With r²SCAN, we obtain for Au3Mg4 in I4/mmm a volume of 17.9 Å³/atom.
With GGA-PBEsol, we obtain for Mg2PN3 in Cmc21 (-0.75% uniaxial strain along [001]) a volume of 10.8 Å³/atom. As measured, unstrained Mg2PN3 (Cmc21) has a volume of 10.87 Å³/atom (diffraction).
With MS0, we obtain for RaO in P63/mmc a volume of 22.3 Å³/atom.
Calculations on Ca2CuO3 in Immm (at 5 GPa) with HSE06 yield a volume of 12.0 Å³/atom. Experimentally, Ca2CuO3 (Immm) at ambient pressure has a volume of 12.56 Å³/atom (diffraction).